Calculated properties

rhombohedral ordered Na0.5Li0.5TaO3 in R3, No. 146, neutral Ta_Li, 40-atom supercell, elemental reference states | PBE | formation energy E_f 4.1 eV
monoclinic Ge1 O6 Si2 in C2, No. 5, neutral V_Si, 36-atom supercell, elemental reference states | PBEsol (remark: doubtful) | formation energy E_f 15.6 eV
tetragonal Se2 Te1 in P43212, No. 96, neutral V_Te, 24 atoms/cell | HSE06@PBE | theoretical largest spacing between adjacent energy levels near the Fermi level 0.995 eV | theoretical energy separation between the highest filled and lowest empty states 0.995 eV
IrCuAl2 in Cmme, (110) surface, 8.7 Å film | PBE | average nearest-neighbour interatomic distance 2.529 Å | slab thickness between the outermost nuclei 6.812 Å | minimum nearest-neighbour distance 2.473 Å
C1b MnPtSb, neutral Sb_Mn, 24-atom supercell, elemental reference states | PBE | formation energy E_f 0.8 eV
delta-TiH2, (110) face, t_film = 7.7 Å | WC (remark: doubtful: it includes the strain energy of another functional's geometry) | E_surf 1.8 J/m²
orthorhombic Ir1 Ni1 Si2 in Pmm2, No. 25, (110) face, t_film = 8.9 Å | PBE | density of states within about 0.2 eV of the Fermi energy 0.321 states/eV per atom
rhombohedral ordered InP0.5As0.5 in R3m, No. 160, Ge_In (next to 1 As and 3 P), 1 out of 14 | mBJ | theoretical largest spacing between adjacent energy levels near the Fermi level 0.440 eV | theoretical energy separation between the highest filled and lowest empty states 0.000 eV
trigonal As2 Ga2 In1 Sb1 in P3m1, No. 156, (11-20) face, t_film = 4.3 Å | LDA (remark: doubtful: it includes the strain energy of another functional's geometry) | E_surf 0.5 J/m²
trigonal Al6 As1 N3 P2 in P31m, No. 157 | LDA | formation enthalpy -0.8 eV/atom
monoclinic ordered Al0.25Ga0.75P0.125As0.875 in Cm, No. 8 | PBE | average electron effective mass 0.04 m_0
tetragonal Al1 F4 K1 in I-4m2, No. 119, Pb_K, 1 out of 8 | PBE+D3(BJ) | total magnetization of the cell 1 Bohr magnetons | largest single-site spin moment (m_max) 0.916 Bohr magnetons
B1 InN, (001) face, t_film = 11.8 Å | PBE | average nearest-neighbour interatomic distance 2.331 Å | slab thickness between the outermost nuclei 9.364 Å | minimum nearest-neighbour distance 2.326 Å
Au in Fm-3m | optB88-vdW | density of states within about 0.2 eV of the Fermi energy 0.292 states/eV per atom | mean Fermi velocity ⟨vF⟩ 13.32 10⁵ m/s
In2 Sr1, thin film exposing the (10-10) face, about 9 Å thick, with mercury in place of the outermost indium | PBEsol (remark: doubtful) | density of states within about 0.2 eV of the Fermi energy 0.761 states/eV per atom
milotaite (PdSbSe), (001) face, t_film = 9.5 Å | r2SCAN+rVV10 | theoretical band gap 0.0 eV [observed: bulk PdSbSe (phase not stated): band gap 0 eV (a metal, no gap)]
wurtzite BN, (10-10) face, t_film = 11.0 Å | PBE | ionisation energy 6.4 eV
monoclinic ordered Sc0.5Al0.25In0.25N in P2/m, No. 10, Sn_Al, 1 out of 4 | PBEsol | theoretical largest spacing between adjacent energy levels near the Fermi level 1.503 eV | theoretical energy separation between the highest filled and lowest empty states 0.000 eV
tetragonal Br1 Cs1 in I4/mmm, No. 139, Te_Br, -1.5% biaxial strain in the (001) plane, 1/16 doping | PBE | total magnetization of the cell 1 Bohr magnetons
ordered BiSbS1.5Te1.5, Cl_S (next to 3 Sb) in a sheet, 1 out of 6 | PBEsol | lattice constant a 4.216 Å | b 7.092 Å | thickness t measured between outermost atomic centres 7.118 Å | avg. dopant–NN distance (3 neighbors) 2.895 Å | relative variation of the area per atom 2.434 %
tetragonal Ge1 Sc2 Te4 in I-4m2, No. 119, (100) face, t_film = 11.7 Å | HSE06 | theoretical direct band gap 1.343 eV
monoclinic Nb5 S2 Se1 Te1 in Cm, No. 8 | PET-OMat-S (machine-learned potential) | speed of sound (shear waves, polycrystal) 2.932 km/s | elastic-constant Debye temperature TD 364.8 K
HfO2 in Pca21, (100) surface, 5.3 Å film | PBE (remark: doubtful: the cells may differ in a second way, such as a distortion that only some of them made, so their differences needn't come from the stated change) | E_surf 1.2 J/m²
matlockite-type BaHCl, (100) face, t_film = 4.4 Å | PBE+D3 | ionisation energy 5.6 eV
monoclinic Al1 Ga1 S3 in C2/m, No. 12 | PBE (remark: without LO-TO splitting) | highest-frequency Γ mode without LO–TO splitting 398 cm-1
LiCl in P63mc, (10-10) surface, 6.8 Å film | LDA | ionisation energy 7.8 eV
paraelectric SbSI in Pnma, No. 62, Te_I, 1 out of 8 | HSE06@PBE | theoretical largest spacing between adjacent energy levels near the Fermi level 1.161 eV | theoretical energy separation between the highest filled and lowest empty states 0.485 eV | total magnetization of the cell 1 Bohr magnetons | largest single-site spin moment (m_max) 0.295 Bohr magnetons [observed: undoped SbSI (paraelectric orthorhombic Pnma): band gap 1.89 eV (single crystal, 300 K, optical absorption spectroscopy)]
hexagonal C1 S1 Tl2 V1 in P-6m2, No. 187, (11-20) face, t_film = 6.9 Å | PBEsol | E_surf 0.3 J/m²
hexagonal diamond Si, (11-20) face, H-terminated 9.6 Å slab | HSE06@PBE | ionisation energy 5.1 eV
fcc Cu, (111) face, t_film = 10.3 Å | PBE | work function 4.8 eV [observed: work function 4.9 eV (fcc, (111) face, STM local work function spectroscopy)]
trigonal Cd2 Mg3 S3 Se3 Zn1 in P31m, No. 157 | r2SCAN+D3(BJ)-ATM | bulk modulus K 59 GPa
rhombohedral Cd1 Ni1 O2 in R-3m, No. 166, neutral V_Ni, 28 atoms/cell | PBEsol (remark: doubtful) | spin polarization around the Fermi energy 53.18 %